Simulation summary

| Compound | Symmetry | Case | measured | Method | Remark | Result |
|---|---|---|---|---|---|---|
| 2H-silicon carbide(10$\bar{1}$0) surface | - | 16.0 Å slab, dangling bonds saturated with H | - | PBEsol | - | ionization potential (IP) 4.92 eV |
| TiMoSi$_{4}$ | F222 | - | - | PBEsol | - | average volume per atom 13.5 Å³ per atom |
| arsenopyrite-type RuSbTe(001) surface | - | 12.1-Å-thick slab | bulk RuSbTe (P21/c): band gap = 0.5 eV (thermal gap, from data above 500 K, resistivity vs temperature) | LDA | - | theoretical band gap 0.00 eV |
| 2H-WS2 | P63/mmc | sheet, 3 layers | WS2 (R3m): electron affinity = 3.62 eV (film, 1 layer, inverse photoemission with UPS) | optB88-vdW | - | electron affinity 4.17 eV |
| Pt2Mo-type VNi$_{2}$(010) surface | Immm | 8.9-Å-thick slab | - | PBE | - | workfunction 4.51 eV |
| rhombohedral barium titanate | - | Fe$_{Ti}$ defect, biaxial ε$_{∥}$ = -3% on (0001), doping level 1/7 | - | PBEsol | - | unit-cell edge length a 5.488 Å; c-axis length 6.921 Å; doped-site bond distance d$_{avg}$, averaged over the 6 nearest neighbours 1.910 Å; ΔV/V (per-atom volumes) -1.214 % |
| triclinic ruthenium tetraphosphide(001) surface | - | 11.6-Å-thick slab | - | PBE | - | electron affinity 4.70 eV |
| ordered Mg$_{0.6}$Zn$_{0.4}$O(110) surface | I4/mmm | 6.4-Å-thick slab | - | r2SCAN+D3(BJ)-ATM | - | ionization potential (IP) 5.09 eV |
| YbSi | Cmcm | - | - | r²SCAN | - | D(E) averaged from about 0.4 eV below to about 0.4 eV above E$_{F}$ 0.340 states/eV per atom |
| WCoMo$_{2}$ | C2/m | - | - | MACE-MPA-0 (machine-learned potential) | - | average volume per atom 14.7 Å³ per atom |
| AgCuPdSn | Pmn2$_{1}$ | - | - | MS2 | - | D(E) averaged from about 0.2 eV below to about 0.2 eV above E$_{F}$ 0.357 states/eV per atom |
| φ-AgIn2 | I4/mcm | - | a = 6.883, c = 5.615 Å (CuAl2 type) | PBE | - | unit-cell edge length a 6.946 Å; c-axis length 5.817 Å; mass density 7.987 g/cm³; mean nearest-neighbour distance 2.971 Å; minimum atomic pair distance r$_{min}$ 2.909 Å |
| CaMg2Sb2 | P-3m1 | (10-11) surface, 10.6 Å film | - | r²SCAN | - | surface energy γ 0.81 J/m^2 |
| hcp rhenium | P6$_{3}$/mmc | neutral V$_{Re}$ defect, supercell of 36 atoms | - | PBEsol | - | average outward displacement of the defect's nearest neighbors -0.024 Å; largest host-atom relaxation distance 0.037 Å |
| CaPbS$_{2}$(11$\bar{2}$0) surface | R$\bar{3}$m | 8.1-Å-thick slab | - | PBE | - | electron affinity 2.51 eV |
| L10 NiFe | P4/mmm | (101) surface, 8.2 Å film | - | LDA | doubtful: it includes the strain energy of another functional's geometry | surface energy γ 2.95 J/m^2 |
| Al$_{4}$Ga$_{2}$Te$_{3}$Se$_{3}$ | - | Pb$_{Ga}$ defect (next to 1 Al and 3 Se) in a sheet, 25% Pb substitution | - | PBE | doubtful | workfunction 4.51 eV |
| C49-titanium disilicide(100) surface | - | 5.3-Å-thick slab | TiSi2 (Fddd): work function = 4.53 eV (photoemission in ultrahigh vacuum) | r²SCAN | - | workfunction 4.34 eV |
| ordered As$_{2}$Se$_{0.5}$S$_{2.5}$ | - | two-dimensional (2D) nanosheet | - | PBEsol | - | ionization potential (IP) 5.69 eV |
| W$_{2}$Ag | Fmmm | - | - | PBEsol | - | D(E) averaged from about 0.2 eV below to about 0.2 eV above E$_{F}$ 0.684 states/eV per atom; Fermi-surface average of v$_{F}$ 5.188 10⁵ m/s |
| chalcopyrite copper aluminum ditelluride | - | Hg$_{Al}$ defect, sublattice concentration 1/8 | - | PBE | - | unit-cell edge length a 6.097 Å; c-axis length 12.26 Å; doped-site bond distance d$_{avg}$, averaged over the 4 nearest neighbours 2.833 Å; ΔV/V (per-atom volumes) 1.137 % |
| Co2Ni | P-3m1 | - | - | PBEsol | - | softest optical mode frequency at q = 0 (negative if unstable) 128.1 cm⁻¹ |
| H2FeO2 | P-3m1 | sheet, 2 layers | - | rev-vdW-DF2 | - | maximum site-projected spin moment 3.609 μ_B |
| Al$_{3}$B$_{5}$N$_{8}$ | Cm | neutral V$_{Al}$ defect (site 1 of 3), supercell of 32 atoms | - | PBEsol | doubtful: the moment doesn't fit the electron count, so bands are partly filled on this k-mesh | net magnetic moment of the simulation cell (spin only) 1.125 μ_B; maximum site-projected spin moment 0.408 μ_B |
| YInGeMoS$_{8}$ | I$\bar{4}$m2 | - | - | PBEsol | - | formation energy from the elements -0.58 eV per atom |
| Mg$_{6}$CrZnO$_{8}$ | P4/mmm | - | - | r²SCAN | - | D(E) averaged from about 0.4 eV below to about 0.4 eV above E$_{F}$ 0.068 states/eV per atom; spin polarization near the Fermi level 90.25 %; maximum site-projected spin moment 3.189 μ_B |
| BiSbTe3 | - | sheet | - | PBEsol | - | ionization potential (IP) 5.10 eV |
| Si2GeSn | P3m1 | Sb substituting for Sn (site 2 of 2), 1 in 8 | - | PET-OMAD-S (machine-learned potential) | - | ΔE$_{sub}$ 0.31 eV |
| magnesium metasilicate(100) surface | C2/m | 15.5-Å-thick slab | - | rigid-ion Morse (force field) | - | surface energy γ 1.23 J/m^2 |
| CsCl-type LiPd | - | Pt$_{Pd}$ defect, sublattice concentration 1/16 | - | SevenNet-l3i5 (machine-learned potential) | - | ΔE$_{sub}$ -0.06 eV |
| L12 scandium trialuminide(111) surface | - | 9.4-Å-thick slab | - | LDA | doubtful: it includes the strain energy of another functional's geometry | surface energy γ 1.47 J/m^2 |
| AlGa$_{2}$BP$_{4}$ | P$\bar{4}$2m | - | - | LDA | - | bulk modulus B$_{0}$ 106 GPa |